C₇H₅Br₂NO₂ in P1̄, -2% uniaxial strain along [001] by r2SCAN+D3(BJ) => volume 12.0 Å³/atom; vs experiment: unstrained C7H5Br2NO2 (P-1): volume = 12.35 Å³/atom (293 K, diffraction)
As₄Bi₄GaIn₇ in Pm, -0.5% uniaxial strain along [010] by r2SCAN meta-GGA => volume 32.4 Å³/atom
C₂₀H₈S₂ in P2₁/c by HSE06+D3 => volume 10.9 Å³/atom; vs experiment: volume = 10.75 Å³/atom (173 K, diffraction)
Co4Ag3 in R-3m, -0.75% uniaxial strain along [11-20] by r2SCAN meta-GGA => volume 13.7 Å³/atom
Ga₂PSb in P3m1 by SevenNet-l3i5 (machine-learned potential) => volume 24.9 Å³/atom
Ti₃MoN₄ (titanium molybdenum nitride) in R3̄m, +3% biaxial strain in the (0001) plane by MACE-MPA-0 (machine-learned potential) => volume 10.0 Å³/atom
Mg₄Mo₃WN₈ (magnesium molybdenum tungsten nitride) in Imm2, -1% biaxial strain in the (001) plane by DFT (PBEsol) => volume 9.4 Å³/atom
TiVCr₂N₄ (titanium vanadium chromium nitride) in P2/m by DFT (PBEsol) (remark: doubtful: it relaxed to a cell whose proportions differ from the given one's by over 8%) => volume 8.7 Å³/atom
Sc3Rh2Pt in P4/mmm, -2% biaxial strain in the (001) plane by DFT (PBEsol) (remark: doubtful: the k-mesh, or the interpolation on it, may be too coarse) => volume 16.3 Å³/atom
NaLi2Rh3S6 in R-3, +0.8% uniaxial strain along [0001] by DFT (PBEsol) => volume 16.3 Å³/atom
BaCuZnGe₂ (barium copper zinc germanide) in I4̄m2 by r2SCAN meta-GGA => volume 20.7 Å³/atom
Pb₂AlNbO₆ (lead aluminum niobium oxide) in Fm3̄m by DFT (PBEsol) => volume 12.0 Å³/atom
BaRh3Zn2 in P6/mmm, -1.2% biaxial strain in the (0001) plane by PET-OMat-S (machine-learned potential) => volume 18.4 Å³/atom
GeNi₃Pd₃Si₅ in P4mm, -1.2% uniaxial strain along [110] by r2SCAN meta-GGA => volume 13.0 Å³/atom
Zr3Ti3GaBi2 in P-62m, +0.8% biaxial strain in the (0001) plane by MACE-MPA-0 (machine-learned potential) => volume 20.9 Å³/atom
rock-salt LaN in Fm-3m, at 3 GPa by vdW-DF3-opt2 => volume 17.9 Å³/atom; vs experiment: LaN (Fm-3m) at ambient pressure: volume = 18.50 Å³/atom (diffraction)